At the r2SCAN+D3(BJ) level, naphthalene (C₁₀H₈) (at 0.5 GPa) shows a unit-cell parameter a of 7.625 Å, a length of lattice vector b of 5.801 Å, a length of lattice vector c of 7.839 Å, a calculated density of 1.342 g/cm³, a mean nearest-neighbour (NN) spacing of 1.119 Å and a shortest bond length from H to its first coordination sphere of 1.082 Å. Measurements on C10H8 (P21/c) find a = 8.147, b = 6.003, c = 8.293 Å (single crystal, 295 K, synchrotron single-crystal X-ray diffraction, on the paper's own axes). According to DFT (PBEsol), Mn₂Fe₃Pt₃ in R3m (at 9 GPa) (remark: doubtful: the cells may be in different spin or electronic states, so their differences needn't come from the stated change) has a unit-cell parameter a of 2.605 Å, a length of lattice vector c of 49.88 Å, a calculated density of 14.65 g/cm³, a mean nearest-neighbour (NN) spacing of 2.489 Å, a shortest bond length from Pt to its first coordination sphere of 2.605 Å and a maximum first-shell Pt–neighbour separation r_max of 2.650 Å. At the r2SCAN meta-GGA level, Ba₃Ga₂Ge₂ in Immm (-1.2% biaxial strain in the (001) plane) shows a unit-cell parameter a of 4.284 Å, a length of lattice vector b of 5.025 Å, a length of lattice vector c of 19.95 Å, a calculated density of 5.387 g/cm³, a mean nearest-neighbour (NN) spacing of 2.931 Å and a shortest bond length from Ge to its first coordination sphere of 2.568 Å. According to DFT (PBEsol), Pt3Ni in P4/mmm has a unit-cell parameter a of 2.728 Å, a length of lattice vector c of 7.502 Å, a calculated density of 19.15 g/cm³ and a mean nearest-neighbour (NN) spacing of 2.622 Å. According to DFT (PBEsol), ScCoC in P4₂/mmc (spins alternating (001) planes) has a unit-cell parameter a of 3.531 Å, a length of lattice vector c of 6.028 Å, a calculated density of 5.121 g/cm³ and a mean nearest-neighbour (NN) spacing of 1.951 Å. According to HSE06+D3, ordered GaTe₀.₅S₀.₅ in P-3m1 (P-3m1 order with 0% unlike pairs) has a unit-cell parameter a of 3.840 Å, a length of lattice vector c of 16.44 Å, a calculated density of 4.732 g/cm³ and a mean nearest-neighbour (NN) spacing of 2.467 Å. According to HSE06 hybrid DFT, ordered CdBe₂Se₁.₅Te₁.₅ in P3m1 (+1.6% biaxial strain in the (0001) plane) has a unit-cell parameter a of 4.080 Å, a length of lattice vector c of 20.00 Å, a calculated density of 5.071 g/cm³, a mean nearest-neighbour (NN) spacing of 2.394 Å, a shortest bond length from Cd to its first coordination sphere of 2.604 Å and a maximum first-shell Cd–neighbour separation r_max of 2.779 Å. At the HSE06 hybrid DFT level, ordered Al₂Sn₀.₅Si₀.₅Te in I-4 (-1% biaxial strain in the (001) plane) shows a unit-cell parameter a of 6.017 Å, a length of lattice vector c of 12.33 Å, a calculated density of 3.792 g/cm³, a mean nearest-neighbour (NN) spacing of 2.535 Å, a shortest bond length from Al to its first coordination sphere of 2.436 Å and a maximum first-shell Al–neighbour separation r_max of 2.754 Å.